First-principles data

According to DFT (PBE), the Ge<sub>Si</sub> defect (site 2 of 2) in Ni<sub>16</sub>V<sub>6</sub>Si<sub>7</sub> [No. 225] (sublattice concentration 1/7) has a length of lattice vector a of 11.10 Å, a mean dopant–neighbour distance over the 8 closest atoms of 2.287 Å and a volumetric strain based on volume per atom of 1.189 %.
According to DFT (r2SCAN), substitutional vanadium on the tungsten site (next to 1 Ge and 9 Si) in W<sub>3</sub>GeSi<sub>5</sub> [No. 42] (sublattice concentration 1/9) has a length of lattice vector a of 4.556 Å, a b of 13.66 Å, a length of lattice vector c of 7.863 Å, a mean dopant–neighbour distance over the 10 closest atoms of 2.594 Å and a volumetric strain based on volume per atom of -0.620 %.
According to DFT (PBEsol), HfZrO4 [P-4m2] has a length of lattice vector a of 3.569 Å and a length of lattice vector c of 5.154 Å.
According to DFT (PBEsol), Rh<sub>2</sub>O<sub>3</sub> [No. 167] has a length of lattice vector a of 5.139 Å, a length of lattice vector c of 13.90 Å, a mass per unit volume of 7.956 g/cm^3, a nearest-neighbor distance averaged over all atoms of 2.032 Å and a smallest interatomic separation of 2.032 Å. As measured, it has a = 5.11, c = 13.83 Å (D5_1 type (corundum)) and a density of 8.2 g/cm³ (hexagonal, 298 K).
At the DFT (PBEsol) level, the Sn<sub>Sc</sub> defect (site 2 of 4) in InSc<sub>4</sub>Y<sub>2</sub>N<sub>7</sub> [No. 107] (doped with 25% tin) shows a length of lattice vector a of 3.301 Å, a length of lattice vector c of 32.70 Å, a mean dopant–neighbour distance over the 6 closest atoms of 2.366 Å and a volumetric strain based on volume per atom of 2.836 %.
According to DFT (r2SCAN), the Cd<sub>Ga</sub> defect (site 2 of 2) in GaLu<sub>3</sub>O<sub>6</sub> [No. 148] (sublattice concentration 1/4) has a length of lattice vector a of 9.185 Å, a length of lattice vector c of 10.73 Å, a mean dopant–neighbour distance over the 6 closest atoms of 2.198 Å and a volumetric strain based on volume per atom of 2.401 %.
According to DFT (r2SCAN), the Ni<sub>V</sub> defect in WVN<sub>2</sub> [No. 44] (sublattice concentration 1/8) has a length of lattice vector a of 2.815 Å, a b of 5.486 Å, a length of lattice vector c of 4.861 Å, a mean dopant–neighbour distance over the 6 closest atoms of 2.227 Å and a volumetric strain based on volume per atom of 0.185 %.
At the DFT (PBE) level, the Ge<sub>B</sub> defect in MgSr<sub>2</sub>B<sub>2</sub>O<sub>6</sub> [No. 12] (doped with 16.7% germanium) shows a length of lattice vector a of 9.244 Å, a b of 5.290 Å, a length of lattice vector c of 6.289 Å, a mean dopant–neighbour distance over the 3 closest atoms of 1.775 Å and a volumetric strain based on volume per atom of 4.410 %.
According to DFT (PBEsol), Ca2SnO4 [Pbam] has a length of lattice vector a of 5.727 Å, a b of 9.663 Å, a length of lattice vector c of 3.266 Å, a mass per unit volume of 4.830 g/cm^3, a nearest-neighbor distance averaged over all atoms of 2.157 Å and a smallest interatomic separation of 2.040 Å. In experiments on Ca2SnO4 (Pbam), a = 5.75, b = 9.699, c = 3.266 Å (orthorhombic Pb2PtO4-type, powder XRD, on the paper's own axes).
At the DFT (PBEsol) level, the Nb<sub>V</sub> defect in Cr<sub>2</sub>VO<sub>6</sub> [No. 136] (sublattice concentration 1/4) shows a length of lattice vector a of 4.482 Å, a length of lattice vector c of 8.630 Å, a mean dopant–neighbour distance over the 6 closest atoms of 1.962 Å and a volumetric strain based on volume per atom of 1.943 %.
According to DFT (r2SCAN), the C<sub>N</sub> defect (site 3 of 3) in Nb<sub>4</sub>TaN<sub>5</sub> [No. 187] (doped with 5% carbon) has a length of lattice vector a of 2.954 Å, a length of lattice vector c of 14.38 Å, a mean dopant–neighbour distance over the 6 closest atoms of 2.226 Å and a volumetric strain based on volume per atom of 0.238 %.
According to DFT (PBEsol), Fe substituting for V in Ta2V3Mn [R-3m] (1 in 12) has a length of lattice vector a of 4.942 Å, a length of lattice vector c of 11.90 Å, a mean dopant–neighbour distance over the 6 closest atoms of 2.440 Å and a volumetric strain based on volume per atom of -1.095 %.
At the DFT (PBE) level, the Se<sub>As</sub> defect (site 2 of 2) in Ga<sub>7</sub>As<sub>4</sub>Sb<sub>3</sub> [No. 146] (sublattice concentration 1/8) shows a length of lattice vector a of 11.19 Å, a length of lattice vector c of 10.34 Å, a mean dopant–neighbour distance over the 4 closest atoms of 2.625 Å and a volumetric strain based on volume per atom of 1.286 %.
According to DFT (PBE), Al<sub>3</sub>CuNi [No. 156] has a length of lattice vector a of 4.112 Å and a length of lattice vector c of 4.915 Å.
According to PBE+D3(BJ), the Br<sub>S</sub> defect (next to 3 Re) in ReSnS<sub>4</sub> [No. 187] (sublattice concentration 1/16) has a length of lattice vector a of 3.430 Å, a length of lattice vector c of 11.78 Å, a mean dopant–neighbour distance over the 3 closest atoms of 2.739 Å and a volumetric strain based on volume per atom of 1.955 %.
At the DFT (PBEsol) level, Nb2W3 [C2/m] shows a length of lattice vector a of 13.19 Å, a b of 4.513 Å, a length of lattice vector c of 2.759 Å, a mass per unit volume of 15.06 g/cm^3, a nearest-neighbor distance averaged over all atoms of 2.728 Å and an angle between the a and c axes of the conventional cell of 98.02 deg.
According to DFT (PBEsol), the As<sub>Se</sub> defect in rocksalt PbSe [No. 225] (sublattice concentration 1/16) has a length of lattice vector a of 6.082 Å, a mean dopant–neighbour distance over the 6 closest atoms of 2.980 Å and a volumetric strain based on volume per atom of -0.757 %.
At the DFT (PBEsol) level, WN [No. 194] shows a length of lattice vector a of 2.831 Å and a length of lattice vector c of 11.49 Å.
At the DFT (PBE) level, Ba2CaOsO6 [Fm-3m] shows a length of lattice vector a of 8.441 Å. In experiments on Ba2CaOsO6 (Fm-3m), a = 8.359 Å (diffraction).
At the DFT (PBEsol) level, the Fe<sub>Ru</sub> defect (next to 4 Ni, 4 Ru and 4 Zr) in Ni<sub>3</sub>Ru<sub>3</sub>ZrSc [No. 115] (doped with 16.7% iron) shows a length of lattice vector a of 3.824 Å, a length of lattice vector c of 7.390 Å, a mean dopant–neighbour distance over the 12 closest atoms of 2.671 Å and a volumetric strain based on volume per atom of -1.109 %.
At the DFT-LDA level, PbTaS<sub>2</sub> [No. 194] shows a length of lattice vector a of 3.301 Å and a length of lattice vector c of 17.64 Å. Experimentally, it has a = 3.32 Å (hexagonal).
According to DFT (PBEsol), B substituting for C in HfNb2CN2 [P-3m1] (1 in 4) has a length of lattice vector a of 3.153 Å, a length of lattice vector c of 7.706 Å, a mean dopant–neighbour distance over the 6 closest atoms of 2.216 Å and a volumetric strain based on volume per atom of 0.778 %.
According to DFT (PBE), Ni2HgSi [P4/mmm] has a length of lattice vector a of 2.853 Å, a length of lattice vector c of 6.672 Å, a mass per unit volume of 10.58 g/cm^3, a nearest-neighbor distance averaged over all atoms of 2.501 Å and a smallest interatomic separation of 2.384 Å.
According to DFT (PBEsol), Zn<sub>2</sub>Mg<sub>3</sub>O<sub>5</sub> [No. 139] has a length of lattice vector a of 2.997 Å, a length of lattice vector c of 21.17 Å, a mass per unit volume of 4.956 g/cm^3, a nearest-neighbor distance averaged over all atoms of 2.105 Å and a smallest interatomic separation of 2.094 Å.
According to DFT (PBEsol), the Se<sub>S</sub> defect in beta-HgS [No. 216] (sublattice concentration 1/16) has a length of lattice vector a of 5.899 Å, a mean dopant–neighbour distance over the 4 closest atoms of 2.643 Å and a volumetric strain based on volume per atom of 0.803 %.
According to DFT (PBEsol), Co<sub>4</sub>SiGe [No. 26] has a length of lattice vector a of 3.716 Å, a b of 7.057 Å, a length of lattice vector c of 4.882 Å, a mass per unit volume of 8.728 g/cm^3, a nearest-neighbor distance averaged over all atoms of 2.306 Å and a mean Ge–neighbor distance (10 nearest neighbors) of 2.420 Å.
According to DFT (PBEsol), Mg5Ag2Zn5 [Pm] has a length of lattice vector a of 5.175 Å, a b of 2.967 Å, a length of lattice vector c of 13.76 Å, a mass per unit volume of 5.218 g/cm^3, a nearest-neighbor distance averaged over all atoms of 2.771 Å and an angle between the a and c axes of the conventional cell of 90.29 deg.
According to DFT (PBE), Mo<sub>2</sub>WNb<sub>2</sub> [No. 139] has a length of lattice vector a of 3.208 Å, a length of lattice vector c of 16.20 Å, a mass per unit volume of 11.19 g/cm^3, a nearest-neighbor distance averaged over all atoms of 2.769 Å and a smallest interatomic separation of 2.761 Å.
According to DFT (r2SCAN), the Si<sub>Al</sub> defect (next to 3 As and 1 Sb) in Al<sub>4</sub>GaAs<sub>3</sub>Sb<sub>2</sub> [No. 8] (sublattice concentration 1/12) has a length of lattice vector a of 7.184 Å, a b of 20.65 Å, a length of lattice vector c of 4.205 Å, a mean dopant–neighbour distance over the 4 closest atoms of 2.499 Å and a volumetric strain based on volume per atom of 0.016 %.
According to DFT (PBEsol), ZnIr<sub>2</sub>B<sub>2</sub> [No. 139] has a length of lattice vector a of 2.955 Å and a length of lattice vector c of 12.62 Å. When it is measured, a = 2.963, c = 12.621 Å (diffraction).
At the DFT (PBEsol) level, the H<sub>O</sub> defect (site 2 of 2) in TiSrO<sub>3</sub> [No. 127] (sublattice concentration 1/18) shows a length of lattice vector a of 5.511 Å, a length of lattice vector c of 3.895 Å, a mean dopant–neighbour distance over the 2 closest atoms of 2.012 Å and a volumetric strain based on volume per atom of 0.043 %.
At the PBE+D3(BJ) level, 1T-HfSe<sub>2</sub> shows a length of lattice vector a of 3.716 Å, a length of lattice vector c of 6.066 Å, a mass per unit volume of 7.702 g/cm^3, a nearest-neighbor distance averaged over all atoms of 2.669 Å and an average interlayer spacing of 6.066 Å. In the lab, HfSe2 (P-3m1) shows a = 3.75, c = 6.16 Å (X-ray diffraction) and a density of 7.46 g/cm³.